Calculated properties

We ran r²SCAN on CaRu₂O₆ (Pnma) (remark: without LO-TO splitting) and found that its maximum zone-center phonon frequency (no LO-TO splitting) is 758 cm⁻¹.
We ran r²SCAN on ferruccite (NaBF4) (Cmcm) (remark: without LO-TO splitting) and found that its maximum zone-center phonon frequency (no LO-TO splitting) is 1106 cm⁻¹.
When phosphosiderite (FePO₄·2H₂O) is calculated with r2SCAN+U (remark: without LO-TO splitting), the maximum zone-center phonon frequency (no LO-TO splitting) is 3530 cm⁻¹.
When tantalum arsenide (TaAs) (I4₁md) is calculated with r²SCAN (remark: without LO-TO splitting), the maximum zone-center phonon frequency (no LO-TO splitting) is 259 cm⁻¹. When it is measured, the highest zone-centre phonon is 260.9 cm⁻¹ (non-centrosymmetric body-centred tetragonal, single crystal, 300 K, polarized Raman scattering).